First-principles data

Pd3Bi2Se2 (space group R-3m), constrained to the Pd3Bi2S2 lattice | DFT (PBEsol) | density of states within about 0.2 eV of the Fermi level: 0.425 states/eV per atom
MgZnO2 (space group C2/m), under uniaxial strain of +2% in the [001] direction | DFT (PBEsol) | lattice constant a: 9.910 Å | lattice constant b: 2.986 Å | lattice constant c: 5.290 Å | density: 5.241 g/cm³ | mean distance to the nearest neighbour: 2.112 Å | shortest distance from Zn to its first shell of neighbours: 2.127 Å
Ga2AlP3 (space group I-4m2), -0.75% biaxial strain parallel to (001) | DFT (PBE) | energy relative to the unstrained cell: 1.011 meV/atom | mean in-plane stress, positive in tension: -0.993 GPa
B1 scandium nitride | LAK | shear modulus (Hill average): 171.9 GPa | Young's modulus (Hill average): 410.9 GPa | elastic constant C11: 444.0 GPa | elastic constant C12: 114.7 GPa | elastic constant C44: 177.0 GPa
rock-salt cesium chloride (space group Fm-3m) | DFT (r2SCAN) | theoretical band gap: 5.47 eV; vs expt.: CsCl (CsCl type, Pm-3m): band gap 8.3 eV (mostly low-temperature values)
YPdBi (space group F-43m), on the lattice of YNiBi | revPBE | bulk modulus: 120 GPa
YScIn2N4 (space group P2/m) | DFT (PBEsol) (remark: doubtful) | hole mass (harmonic mean over directions): 0.414 m_e
LuVS4 (space group I41/amd) | DFT (r2SCAN) | lattice constant a: 8.792 Å | lattice constant c: 7.189 Å | density: 4.233 g/cm³ | mean distance to the nearest neighbour: 2.235 Å | shortest distance from Lu to its first shell of neighbours: 2.762 Å | longest distance from Lu to its first shell of neighbours: 2.832 Å
α′-CoFe, under uniaxial strain of -3% in the [110] direction | RPBE | volume: 11.8 Å³/atom; vs expt.: unstrained CoFe (Pm-3m): volume 11.66 Å³/atom (diffraction)
Ag2InN2I (space group I-4m2), +0.5% biaxial strain parallel to (001) | vdW-DF-C09 | theoretical band gap: 0.00 eV
Sr2PtO2S2 (space group Imm2), under uniaxial strain of +0.5% in the [001] direction | DFT (PBE) | energy relative to the unstrained cell: 0.180 meV/atom | uniaxial stress, positive in tension: 0.744 GPa
simple cubic bismuth | vdW-DF-cx | bulk modulus: 52 GPa; vs expt.: Bi (R-3m): bulk modulus 32 GPa (298 K)